Simulation summary

- AlInGa2Sb4 [No. 156]: DFT-PBEsol mass per unit volume 5.269 g/cm3, nearest-neighbor distance averaged over all atoms 2.678 Å, a-axis length 4.394 Å, lattice parameter c 14.48 Å, average distance from the Sb site to its 4 nearest neighbors 2.700 Å
- CdMg3F8 [No. 63]: DFT-PBEsol mass per unit volume 3.894 g/cm3, nearest-neighbor distance averaged over all atoms 2.006 Å, a-axis length 6.358 Å, lattice parameter b 13.53 Å, lattice parameter c 6.687 Å
- ringwoodite (Mg2SiO4), (001) plane strained biaxially by -3%: DFT-PBEsol mass per unit volume 3.661 g/cm3, nearest-neighbor distance averaged over all atoms 1.764 Å, shortest Mg–neighbor distance in the first coordination shell 2.009 Å, distance from Mg to its farthest first-shell neighbor 2.095 Å, strain along the (001) plane normal 2.152 % [observed: unstrained Mg2SiO4 (ringwoodite, Fd-3m): density 3.56 g/cm³]
- WRe3O12 [Pmm2]: rVV10 mass per unit volume 7.700 g/cm3, nearest-neighbor distance averaged over all atoms 1.821 Å, a-axis length 3.775 Å, lattice parameter b 3.799 Å, lattice parameter c 14.05 Å, average distance from the Re site to its 5 nearest neighbors 1.889 Å
- NbZr2O6 [I4/mmm]: DFT-PBEsol mass per unit volume 6.472 g/cm3, nearest-neighbor distance averaged over all atoms 2.168 Å, a-axis length 3.564 Å, lattice parameter c 15.00 Å, average distance from the Nb site to its 8 nearest neighbors 2.153 Å
- WSi3C4 [No. 156]: DFT-r2SCAN mass per unit volume 5.960 g/cm3, nearest-neighbor distance averaged over all atoms 1.905 Å, a-axis length 3.094 Å, lattice parameter c 10.63 Å, average distance from the W site to its 4 nearest neighbors 2.048 Å
- Zr2S3Se [No. 44]: DFT-PBEsol mass per unit volume 4.265 g/cm3, nearest-neighbor distance averaged over all atoms 2.566 Å, a-axis length 7.295 Å, lattice parameter b 7.382 Å, lattice parameter c 10.34 Å, average distance from the Zr site to its 6 nearest neighbors 2.580 Å
- Sn3MoSe8 [Pmm2]: rev-vdW-DF2 mass per unit volume 6.163 g/cm3, nearest-neighbor distance averaged over all atoms 2.690 Å, a-axis length 3.708 Å, lattice parameter b 11.73 Å, lattice parameter c 6.716 Å, average distance from the Sn site to its 6 nearest neighbors 2.831 Å
- Cd3Cs2N2S [No. 191]: DFT (LDA) mass per unit volume 4.173 g/cm3, nearest-neighbor distance averaged over all atoms 2.541 Å, a-axis length 6.801 Å, lattice parameter c 6.587 Å, average distance from the Cd site to its 2 nearest neighbors 1.963 Å
- HfNbV2O8 [P2]: DFT-PBE mass per unit volume 5.548 g/cm3, nearest-neighbor distance averaged over all atoms 1.967 Å, a-axis length 5.510 Å, lattice parameter b 5.503 Å, lattice parameter c 5.654 Å, conventional-cell β 118.9 deg
- ScLiNa2F6 [No. 225]: DFT-PBEsol mass per unit volume 2.843 g/cm3, nearest-neighbor distance averaged over all atoms 2.136 Å, a-axis length 7.910 Å, average distance from the Li site to its 6 nearest neighbors 1.968 Å
- VTiC2 [No. 166]: DFT-PBEsol mass per unit volume 5.499 g/cm3, nearest-neighbor distance averaged over all atoms 2.088 Å, a-axis length 2.968 Å, lattice parameter c 14.59 Å, average distance from the V site to its 6 nearest neighbors 2.075 Å
- orthorhombic β-AlLiO2: DFT-PBEsol mass per unit volume 2.704 g/cm3, nearest-neighbor distance averaged over all atoms 1.820 Å, a-axis length 5.274 Å, lattice parameter b 6.280 Å, lattice parameter c 4.889 Å, average distance from the Al site to its 4 nearest neighbors 1.773 Å [observed: density 2.685 g/cm³ (β, orthorhombic), a = 5.28, b = 6.3, c = 4.9 Å (on the paper's own axes)]
- AlInRb6O6 [No. 8]: DFT-PBE mass per unit volume 4.071 g/cm3, nearest-neighbor distance averaged over all atoms 2.296 Å, a-axis length 7.436 Å, lattice parameter b 11.88 Å, lattice parameter c 7.090 Å, conventional-cell β 102.1 deg
- CuNiRh [No. 156]: DFT-PBE mass per unit volume 9.885 g/cm3, nearest-neighbor distance averaged over all atoms 2.546 Å, a-axis length 2.632 Å, lattice parameter c 6.302 Å, average distance from the Rh site to its 12 nearest neighbors 2.628 Å
- HCoO2 [No. 58]: DFT-r2SCAN mass per unit volume 5.637 g/cm3, nearest-neighbor distance averaged over all atoms 1.369 Å, a-axis length 4.115 Å, lattice parameter b 4.634 Å, lattice parameter c 2.840 Å, average distance from the Co site to its 6 nearest neighbors 1.908 Å [observed: HCoO2 (R-3m): density 4.72 g/cm³]